Computed values

| crystal | symmetry | case | measured | theory | remark | result |
|---|---|---|---|---|---|---|
| titanium diselenide (TiSe<sub>2</sub>) | - | atomically thin sheet, biaxial strain ε<sub>∥</sub> = +3% | - | r2SCAN meta-GGA | - | strain-induced change in total energy 14.48 meV atom⁻¹; mean in-plane stress (σ<sub>xx</sub> + σ<sub>yy</sub>)/2 (negative in compression) 2.233 N/m |
| AlNO<sub>4</sub> | P3<sub>1</sub>21, no. 152 | [0001], [1-100] shear strain component = +4.5% | - | GLLB-SC | doubtful | hole effective mass (harmonic mean over directions) 5.936 m_e |
| NaCuSe | P4/nmm | +1.6% biaxial strain in the (110) plane | - | DFT (PBE) | - | strain-induced change in total energy 1.479 meV atom⁻¹; average in-plane stress (tensile positive) 0.790 GPa |
| SbInSe<sub>2</sub>Te | - | atomically thin sheet | - | r2SCAN meta-GGA | doubtful | valence band maximum below the vacuum level 5.35 eV |
| Fe8PtNi3 | P-3m1 | +0.75% uniaxial strain along [0001] | - | EAM (force field) | - | strain-induced change in total energy 0.474 meV atom⁻¹; σ (uniaxial, tension positive) 1.731 GPa |
| ordered ZnTe<sub>0.75</sub>Se<sub>0.25</sub> | P-43m, no. 215 | - | - | Stillinger-Weber (force field) | - | isotropic shear modulus μ (Hill approximation) 25.76 GPa; E<sub>Hill</sub> 68.17 GPa; C<sub>11</sub> 91.38 GPa; C<sub>12</sub> 50.80 GPa; C<sub>44</sub> 30.21 GPa |
| RuV2NbO8 | Cm | +0.75% uniaxial strain along [001] | - | DFT (PBE) | - | D(E) averaged from about 0.4 eV below to about 0.4 eV above E<sub>F</sub> 0.331 states/eV per atom; electron spin polarization in an energy window around E<sub>F</sub> 50.52 %; highest spin magnetic moment among all atomic sites 0.807 Bohr magnetons |
| Mn3Sn | I4/mmm | +3.6% biaxial strain in the (001) plane, other dimensions held | - | DFT (PBE) | - | magnetic moment per atom 0.25 μB per atom |
| GeSi3 | Cm | -0.75% uniaxial strain along [100] | - | DFT-LDA | - | effective mass of electrons 0.27 m_e |
| MoW<sub>2</sub>NbSe<sub>8</sub> | Pmm2, no. 25 | - | - | GFN1-xTB (tight binding) | - | min. optical phonon freq. at Γ (imag. as negative) 18.39 cm⁻¹ |
| LuGa3O6 | Cm | +2.4% biaxial strain in the (010) plane | - | HSE06@PBE | - | calculated energy gap 3.72 eV |
| NbLaBa<sub>2</sub>O<sub>6</sub> | C2/m, no. 12 | (100) in-plane biaxial strain of +2%, no out-of-plane cell relaxation | - | DFT (PBE) | doubtful | hole effective mass (harmonic mean over directions) 2.401 m_e |
| SiPb | P6<sub>3</sub>mc, no. 186 | - | - | DFT (PBE) | - | density 6.311 g/cm3; average nearest-neighbour interatomic distance 2.715 Å; lattice parameter along the a axis 4.433 Å; unit cell dimension c 7.274 Å; shortest Pb nearest-neighbor distance 2.715 Å |
| GeSi<sub>2</sub>C<sub>2</sub> | R3m, no. 160 | - | - | r2SCAN meta-GGA | doubtful: it includes the strain energy of another functional's geometry | ΔH<sub>f</sub> 0.67 eV per atom |
| A15 GaMo<sub>3</sub> | - | P = 3 GPa | - | DFT-LDA | - | D(E) averaged from about 0.2 eV below to about 0.2 eV above E<sub>F</sub> 0.432 states/eV per atom |
| NiFe<sub>3</sub>B<sub>2</sub> | Fmm2, no. 42 | - | - | DFT-LDA | - | D(E) averaged from about 0.2 eV below to about 0.2 eV above E<sub>F</sub> 0.997 states/eV per atom; electron spin polarization in an energy window around E<sub>F</sub> -22.13 %; highest spin magnetic moment among all atomic sites 1.757 Bohr magnetons |
| Ni<sub>2</sub>RuTiSi<sub>8</sub> | Cmmm, no. 65 | - | - | DFT (PBEsol) | - | D(E) averaged from about 0.4 eV below to about 0.4 eV above E<sub>F</sub> 0.322 states/eV per atom |
| rhombohedral ZnB2ZrO6 | R-3 | - | - | MACE-MPA-0 (machine-learned potential) | - | min. optical phonon freq. at Γ (imag. as negative) 139.5 cm⁻¹ |
| Au<sub>6</sub>PdPt | P4/mmm, no. 123 | (001) in-plane biaxial strain of -1.2% | - | DFT (PBE) | - | lattice parameter along the a axis 4.064 Å; unit cell dimension c 8.330 Å; density 17.91 g/cm3; average nearest-neighbour interatomic distance 2.873 Å; min. Pt–1NN distance 2.873 Å; maximum distance from Pt to its first-shell neighbors 2.914 Å |
| WSSe | P-6m2, no. 187 | ordered, space group P-6m2, 0% unlike pairs | - | PET-OMAD-S+D3(BJ) (machine-learned potential) | - | average volume per atom 17.6 Å³ per atom |
| Al<sub>2</sub>InP<sub>2</sub>As | P3m1, no. 156 | [1-100], [11-20] shear strain component = +3.38% | - | DFT (PBE) | - | hole effective mass (harmonic mean over directions) 0.214 m_e; strain-induced change in total energy 3.445 meV atom⁻¹; σ<sub>shear</sub> 1.393 GPa |
| Ru2Ni2Cu | C2/m | -2.4% biaxial strain in the (100) plane, other dimensions held | - | DFT (PBEsol) | - | average nearest-neighbour interatomic distance 2.449 Å; min. Ni–1NN distance 2.397 Å; maximum distance from Ni to its first-shell neighbors 2.596 Å |
| BiMn<sub>2</sub>CuSe<sub>4</sub> | Cm, no. 8 | -2% uniaxial strain parallel to [010] | - | DFT (PBEsol) | doubtful: the gap is so narrow that the bands may be inverted | effective mass of electrons 0.76 m_e |
| Li2SbOF5 | P31 | - | - | DFT-LDA | doubtful: it includes the strain energy of another functional's geometry | ΔH<sub>f</sub> -2.61 eV per atom |
| Bi<sub>2</sub>Hg<sub>3</sub>S<sub>2</sub>Cl<sub>8</sub> | C2/m, no. 12 | (001) in-plane biaxial strain of -3% | unstrained Bi2Hg3S2Cl8 (C2/m): volume 26.40 Å³/atom (293 K, diffraction) | r²SCAN+D3(BJ) | - | average volume per atom 25.9 Å³ per atom |
| SnCu<sub>4</sub>Mg | F-43m, no. 216 | -2% uniaxial strain parallel to [110] | - | DFT (PBEsol) | - | D(E) averaged from about 0.2 eV below to about 0.2 eV above E<sub>F</sub> 0.152 states/eV per atom; strain-induced change in total energy 3.269 meV atom⁻¹; σ (uniaxial, tension positive) -3.624 GPa |
| HfGeSi<sub>2</sub>O<sub>8</sub> | Pmmm, no. 47 | P = 20 GPa | - | revTPSS | - | effective mass of electrons 0.54 m_e |
| HgSr<sub>3</sub> | Fm-3m, no. 225 | fixed Sr<sub>3</sub>In cell | - | PW91 | without LO-TO splitting | highest phonon wavenumber at q = 0 (without LO–TO splitting) 114 cm⁻¹ |
| RuSTe | Cm, no. 8 | - | - | SevenNet-l3i5 (machine-learned potential) | - | ΔH<sub>f</sub> -0.28 eV per atom |
| GeSi<sub>2</sub> | Cm, no. 8 | +1% uniaxial strain parallel to [010] | - | Tersoff (force field) | - | average volume per atom 21.0 Å³ per atom |
| NiFeB | Ima2, no. 46 | - | - | MACE-MPA-0 (machine-learned potential) | - | ΔH<sub>f</sub> -0.25 eV per atom |
| MnAg<sub>3</sub>Li<sub>2</sub>F<sub>8</sub> | P1, no. 1 | - | - | PBE+U | - | ΔH<sub>f</sub> -2.20 eV per atom |